First-principles data

At the MACE-MPA-0 (machine-learned potential) level, Al2GaInSb4 (P3m1) (P3m1 order with 40% unlike pairs) shows a volume of 31.4 Å³/atom.

According to CHGNet 0.3.0 (machine-learned potential), α-cristobalite-like carbon dioxide (P4_12_12) has a volume of 7.8 Å³/atom. Experiment gives CO2 (Pa-3) a volume of 14.82 Å³/atom (150 K, diffraction).

At the MACE-MPA-0 (machine-learned potential) level, Lu2La2N3F3 (Pm) shows a volume of 16.1 Å³/atom.

According to GFN1-xTB (tight binding), WMoSSe3 (P3m1) (remark: doubtful: it relaxed to a cell whose proportions differ from the given one's by over 8%) has a volume of 18.7 Å³/atom.

At the PET-MAD-S 1.6 (machine-learned potential) level, Cu4SnAs4 (P-43m) shows a volume of 20.5 Å³/atom.

At the PET-MAD-S 1.6 (machine-learned potential) level, AuHF2 (P4/mmm) shows a volume of 15.2 Å³/atom.

At the LDA level, metallic lithium (Im-3m) shows a volume of 18.5 Å³/atom. In experiments on it, the volume is 21.61 Å³/atom (293 K, diffraction).

According to WC, CdMg3F8 (C2/m) has a volume of 12.2 Å³/atom.

At the r2SCAN+rVV10 level, zinc-blende SnGe shows a volume of 28.5 Å³/atom.

According to PBEsol+D3(BJ), trigonal tellurium (-2% biaxial strain in the (0001) plane) has a volume of 29.3 Å³/atom. When unstrained Te (P3121) is measured, the volume is 34.00 Å³/atom (diffraction).

According to PET-OMat-S (machine-learned potential), Ru4GeSi3 (R3) (-3% biaxial strain in the (0001) plane) has a volume of 13.1 Å³/atom.

According to PBEsol, calcium acetylide (P-1) (started as P-1 (form 2)) has a volume of 15.8 Å³/atom. In the lab, CaC2 (Pn-3m) shows a volume of 15.68 Å³/atom (diffraction).

At the r2SCAN level, AlTlCO (P6_3mc) shows a volume of 13.4 Å³/atom.

At the MACE-MPA-0 (machine-learned potential) level, Zn2CdMg2O5 (R3m) shows a volume of 13.2 Å³/atom.

According to PBE, wurtzite aluminum antimonide (-3% biaxial strain in the (0001) plane) has a volume of 28.7 Å³/atom. Experiment gives unstrained AlSb (F-43m) a volume of 28.86 Å³/atom (diffraction).

According to PBEsol, NbTa2N3 (P-62m) (-0.5% biaxial strain in the (0001) plane) has a volume of 10.6 Å³/atom.

According to PBEsol, MgZn2O3 (Cm) has a volume of 11.9 Å³/atom.

According to PBE+D3(BJ), kesterite CZTSe (+2.4% biaxial strain in the (001) plane) has a volume of 23.6 Å³/atom. When unstrained Cu2ZnSnSe4 (I-42m) is measured, the volume is 22.93 Å³/atom (diffraction).

At the PBEsol level, caesium hexafluorosilicate (Fm-3m) (at 10 GPa) shows a volume of 14.9 Å³/atom. Experimentally, Cs2SiF6 (Fm-3m) at ambient pressure has a volume of 19.52 Å³/atom (diffraction).

According to r2SCAN, tetragonal hafnium dioxide has a volume of 10.9 Å³/atom. When HfO2 (P21/c) is measured, the volume is 11.53 Å³/atom (diffraction).

At the PBE level, Mg2SrN2 (P-3m1) (-1.2% biaxial strain in the (0001) plane) shows a volume of 14.4 Å³/atom.

At the PBEsol level, InAuSe2 (P3m1) shows a volume of 27.5 Å³/atom.

According to PET-OMat-S (machine-learned potential), Ru2CaSrO6 (I-42m) (at 12 GPa) has a volume of 11.3 Å³/atom.

According to PET-OMat-S (machine-learned potential), ε-Ag3Sn (Pmmn) (+0.75% uniaxial strain along [100]) has a volume of 19.5 Å³/atom. Measurements on unstrained Ag3Sn (Pmmn) find a volume of 18.49 Å³/atom (diffraction).